Computed values

formula	symmetry	case	method	result	experiment
In3AlP2As2	P3m1	-1.5% uniaxial strain along [1-100]	HSE06 hybrid DFT	lattice parameter a 4.116 angstrom; c lattice constant 13.74 angstrom; calculated density 4.756 g/cm3; average distance from each atom to its closest neighbor 2.523 angstrom; distance from phosphorus to the closest atom in its first coordination shell 2.467 angstrom; longest P bond length in the first coordination shell 2.572 angstrom	-
Sn3GeSe4	Pm	-2.25% uniaxial strain along [010]	r2SCAN+rVV10	lattice parameter a 4.672 angstrom; cell length b 3.952 angstrom; c lattice constant 11.41 angstrom; calculated density 5.871 g/cm3; average distance from each atom to its closest neighbor 2.673 angstrom; distance from selenium to the closest atom in its first coordination shell 2.554 angstrom	-
gurimite (V2Ba3O8)	-	(0001) plane strained biaxially by -1%	r2SCAN meta-GGA	lattice parameter a 5.732 angstrom; c lattice constant 21.49 angstrom; calculated density 5.229 g/cm3; average distance from each atom to its closest neighbor 1.930 angstrom; distance from oxygen to the closest atom in its first coordination shell 1.700 angstrom; longest O bond length in the first coordination shell 1.712 angstrom	unstrained V2Ba3O8 (R-3m): a = 5.785, c = 21.317 Å (powder X-ray diffraction); unstrained V2Ba3O8 (Sr3(PO4)2 type, R-3m): density 5.2 g/cm³ (single crystal, X-ray density, X-ray diffraction)
BaTaNbO6	Cm	-	r2SCAN meta-GGA	lattice parameter a 9.923 angstrom; cell length b 3.905 angstrom; c lattice constant 7.861 angstrom; calculated density 5.968 g/cm3; average distance from each atom to its closest neighbor 1.961 angstrom; lattice parameter β (conventional cell) 112.1 deg	-
SnInAgZr	Pmmm	-	r2SCAN meta-GGA	lattice parameter a 4.176 angstrom; cell length b 4.393 angstrom; c lattice constant 4.573 angstrom; calculated density 8.562 g/cm3; average distance from each atom to its closest neighbor 3.031 angstrom	-
CsKSe	R-3m	-	r2SCAN meta-GGA	lattice parameter a 5.659 angstrom; c lattice constant 28.54 angstrom; calculated density 3.160 g/cm3; average distance from each atom to its closest neighbor 3.365 angstrom	-
ordered Mg0.5Zn0.5O	P4/nmm	-	r2SCAN meta-GGA	lattice parameter a 2.999 angstrom; c lattice constant 8.474 angstrom; calculated density 5.303 g/cm3; average distance from each atom to its closest neighbor 2.101 angstrom; distance from oxygen to the closest atom in its first coordination shell 2.094 angstrom; longest O bond length in the first coordination shell 2.144 angstrom	-
AlBN2	R3m	+1% biaxial strain in the (0001) plane	DFT (PBEsol)	lattice parameter a 2.875 angstrom; c lattice constant 13.97 angstrom; calculated density 3.277 g/cm3; average distance from each atom to its closest neighbor 1.648 angstrom; distance from boron to the closest atom in its first coordination shell 1.518 angstrom; longest B bond length in the first coordination shell 1.518 angstrom	-
CoAuNa2O4	Pm	-	DFT (PBEsol)	lattice parameter a 3.600 angstrom; cell length b 5.660 angstrom; c lattice constant 5.781 angstrom; calculated density 5.428 g/cm3; average distance from each atom to its closest neighbor 1.977 angstrom; lattice parameter β (conventional cell) 108.1 deg	-
Au2NaKSe2	Amm2	-	r2SCAN meta-GGA	lattice parameter a 6.536 angstrom; cell length b 6.196 angstrom; c lattice constant 8.301 angstrom; calculated density 6.065 g/cm3; average distance from each atom to its closest neighbor 2.669 angstrom	-
calcite-type GaBO3	R-3c	-	DFT (PBEsol)	lattice parameter a 4.590 angstrom; c lattice constant 14.17 angstrom; calculated density 4.952 g/cm3; average distance from each atom to its closest neighbor 1.505 angstrom; distance from oxygen to the closest atom in its first coordination shell 1.382 angstrom; longest O bond length in the first coordination shell 1.382 angstrom	a = 4.566, c = 14.176 Å (single crystal, 100 K, single-crystal X-ray diffraction)
1T-HfSe2	P-3m1	at 6 GPa	r2SCAN+D3(BJ)	lattice parameter a 3.648 angstrom; c lattice constant 5.783 angstrom; calculated density 8.381 g/cm3; average distance from each atom to its closest neighbor 2.625 angstrom; distance from hafnium to the closest atom in its first coordination shell 2.625 angstrom; longest Hf bond length in the first coordination shell 2.625 angstrom	HfSe2 (C6, P-3m1) at ambient pressure: a = 3.733, c = 6.146 Å; HfSe2 (P-3m1) at ambient pressure: density 7.46 g/cm³
Y2Sc2AlN5	R-3m	-	HSE06 hybrid DFT	lattice parameter a 3.242 angstrom; c lattice constant 39.38 angstrom; calculated density 5.070 g/cm3; average distance from each atom to its closest neighbor 2.259 angstrom	-
SnPtBa	P-6m2	-	r2SCAN meta-GGA	lattice parameter a 4.608 angstrom; c lattice constant 4.918 angstrom; calculated density 8.284 g/cm3; average distance from each atom to its closest neighbor 2.981 angstrom; mean nearest-neighbour (NN) distance of barium for a coordination number of 12 3.623 angstrom	-
TaZn2N3	Cmc21	-	r2SCAN meta-GGA	lattice parameter a 9.797 angstrom; cell length b 5.734 angstrom; c lattice constant 5.376 angstrom; calculated density 7.780 g/cm3; average distance from each atom to its closest neighbor 1.958 angstrom	-
HgSiSe	Pmn21	-	DFT (PBEsol)	lattice parameter a 3.517 angstrom; cell length b 7.046 angstrom; c lattice constant 5.324 angstrom; calculated density 7.744 g/cm3; average distance from each atom to its closest neighbor 2.608 angstrom	-
Cu5Pd	Cmmm	-	r2SCAN meta-GGA	lattice parameter a 3.675 angstrom; cell length b 10.81 angstrom; c lattice constant 3.646 angstrom; calculated density 9.726 g/cm3; average distance from each atom to its closest neighbor 2.533 angstrom	-
Tl2PdCl3Br	Amm2	+0.8% uniaxial strain along [001]	r2SCAN meta-GGA	lattice parameter a 4.221 angstrom; cell length b 10.44 angstrom; c lattice constant 10.14 angstrom; calculated density 5.213 g/cm3; average distance from each atom to its closest neighbor 2.618 angstrom; distance from chlorine to the closest atom in its first coordination shell 2.318 angstrom	-
Ga3Mg6Si2Ge	C2	(001) plane strained biaxially by -0.8%	r2SCAN meta-GGA	lattice parameter a 8.826 angstrom; cell length b 9.481 angstrom; c lattice constant 5.708 angstrom; calculated density 3.502 g/cm3; average distance from each atom to its closest neighbor 2.576 angstrom; distance from magnesium to the closest atom in its first coordination shell 2.675 angstrom	-
HgSe	P3221	under uniaxial strain of -2.25% in the [1-100] direction	HSE06 hybrid DFT	lattice parameter a 4.467 angstrom; c lattice constant 9.952 angstrom; calculated density 7.982 g/cm3	unstrained HgSe (F-43m): density 8.25 g/cm³ (300 K)
Na	Im-3m	-	r2SCAN meta-GGA	lattice parameter a 4.225 angstrom; calculated density 1.012 g/cm3; average distance from each atom to its closest neighbor 3.659 angstrom; distance from sodium to the closest atom in its first coordination shell 3.659 angstrom; longest Na bond length in the first coordination shell 3.659 angstrom	a = 4.29 Å (cubic), density 0.971 g/cm³ (cubic, 298 K)
CdBeO2	I-42d	at 6 GPa	r2SCAN meta-GGA	lattice parameter a 4.637 angstrom; c lattice constant 7.410 angstrom; calculated density 6.397 g/cm3; average distance from each atom to its closest neighbor 1.779 angstrom; distance from oxygen to the closest atom in its first coordination shell 1.638 angstrom; longest O bond length in the first coordination shell 1.638 angstrom	-
Ti6O	P-31m	+2.4% uniaxial strain along [0001]	r2SCAN meta-GGA	lattice parameter a 5.077 angstrom; c lattice constant 4.840 angstrom; calculated density 4.659 g/cm3; average distance from each atom to its closest neighbor 2.099 angstrom; distance from oxygen to the closest atom in its first coordination shell 2.099 angstrom; longest O bond length in the first coordination shell 2.099 angstrom	unstrained Ti6O (P-31m): a = 5.13, c = 4.74 Å (diffraction)
ordered Ge0.625Si0.375	Cm	(010) plane strained biaxially by +2%	HSE06 hybrid DFT	lattice parameter a 13.36 angstrom; cell length b 3.919 angstrom; c lattice constant 6.975 angstrom; calculated density 4.133 g/cm3; average distance from each atom to its closest neighbor 2.429 angstrom; distance from silicon to the closest atom in its first coordination shell 2.419 angstrom	-